Computed values

SnGe$_{3}$SSe$_{2}$Te [Pmm2, orthorhombic] by PET-OMat-S (machine-learned potential) → average volume per atom 25.5 Å^3/atom
MgZnSe2 [P3m1] by LDA → average volume per atom 23.8 Å^3/atom
Hg$_{2}$SeTe [P3m1, trigonal] by PBE → average volume per atom 33.9 Å^3/atom
VF$_{2}$Cl [P4/mmm, tetragonal] by PET-OMat-S (machine-learned potential) → average volume per atom 18.7 Å^3/atom
InAlPAs [R3m, rhombohedral], -2% biaxial strain in the (0001) plane by GFN1-xTB (tight binding) → average volume per atom 23.1 Å^3/atom
Sr$_{2}$ZrSnO$_{6}$ [P4/mmm, tetragonal] by SevenNet-0 (machine-learned potential) → average volume per atom 14.4 Å^3/atom
ScGaAlN$_{3}$ [I4mm, tetragonal], -3% biaxial strain in the (001) plane by PBEsol → average volume per atom 9.5 Å^3/atom
VCr3C4 [Pmmm] by PBE → average volume per atom 8.6 Å^3/atom
CuCoAl2 [Fm-3m] by PBEsol → average volume per atom 12.1 Å^3/atom
A15 Mo3Ga [Pm-3n] by PET-OMat-S (machine-learned potential) → average volume per atom 15.2 Å^3/atom; vs experiment: volume 15.11 Å³/atom (300 K, diffraction)
Sr4As2O [I4/mmm], +3% uniaxial strain along [110] by PBEsol → average volume per atom 27.3 Å^3/atom
rock-salt LaS [Fm-3m] by CHGNet 0.3.0 (machine-learned potential) → average volume per atom 25.4 Å^3/atom; vs experiment: volume 25.08 Å³/atom (diffraction)
MgZnO$_{2}$ [P3m1, trigonal] by PET-OMAD-S+D3(BJ) (machine-learned potential) → average volume per atom 11.6 Å^3/atom
WMoSi$_{4}$ [P2, monoclinic] by PET-OMAD-S (machine-learned potential) → average volume per atom 13.3 Å^3/atom
Pb$_{2}$SnTiO$_{6}$ [Fm$\bar{3}$m, cubic] by PBEsol+U → average volume per atom 12.9 Å^3/atom
CsCl-type CsAu [Pm$\bar{3}$m, cubic] by PET-OMat-S (machine-learned potential) → average volume per atom 41.8 Å^3/atom; vs experiment: volume 38.71 Å³/atom (diffraction)
PbSnSTe [Pmmn, orthorhombic] by PBE → average volume per atom 29.9 Å^3/atom
NiAgSe2S2 [P2/m] by PBEsol → average volume per atom 18.3 Å^3/atom
ZnGeN2 [P21/c] by PBE → average volume per atom 12.4 Å^3/atom; vs experiment: ZnGeN2 (Pna21): volume 11.40 Å³/atom (diffraction)
TaO2 [P63/mmc] by r2SCAN+D3(BJ)-ATM → average volume per atom 12.4 Å^3/atom; vs experiment: TaO2 (I41/a): volume 11.31 Å³/atom (diffraction)
Ge$_{2}$InSbTe$_{5}$ [P3m1, trigonal], +0.5% uniaxial strain along [11-20] by rev-vdW-DF2 → average volume per atom 29.9 Å^3/atom
hcp Co, -1% uniaxial strain along [0001] by MACE-MPA-0 (machine-learned potential) → average volume per atom 10.8 Å^3/atom; vs experiment: unstrained Co (P63/mmc): volume 11.08 Å³/atom (diffraction)
MgCdZnS3 [P3m1] by SevenNet-l3i5 (machine-learned potential) → average volume per atom 23.1 Å^3/atom
IrO2 [P42/mnm], +2% biaxial strain in the (110) plane by PBEsol → average volume per atom 10.9 Å^3/atom; vs experiment: unstrained IrO2 (P42/mnm): volume 10.68 Å³/atom (diffraction)
Cd$_{3}$HgTe$_{4}$ [Cm, monoclinic], -1% biaxial strain in the (010) plane by PET-OMAD-S (machine-learned potential) → average volume per atom 34.0 Å^3/atom
Gd$_{2}$SiWO$_{8}$ [I$\bar{4}$, tetragonal], at 2 GPa by SevenNet-0+D3(BJ) (machine-learned potential) → average volume per atom 11.9 Å^3/atom
SnSi3O8 [Immm] by PBE → average volume per atom 9.2 Å^3/atom
Lu$_{2}$MoN$_{2}$O$_{2}$ [P$\bar{6}$m2, hexagonal], at 2.5 GPa by PBE → average volume per atom 13.1 Å^3/atom
CeS [Fm$\bar{3}$m, cubic] by r2SCAN → average volume per atom 23.0 Å^3/atom; vs experiment: volume 24.11 Å³/atom (diffraction)
In$_{2}$BrI [Cm, monoclinic], +2% biaxial strain in the (001) plane by LDA → average volume per atom 31.6 Å^3/atom
TiNiGeSi [Pmn2$_{1}$, orthorhombic] by PBEsol → average volume per atom 13.4 Å^3/atom
KBiHf$_{2}$O$_{6}$ [Amm2, orthorhombic] by PBEsol → average volume per atom 13.9 Å^3/atom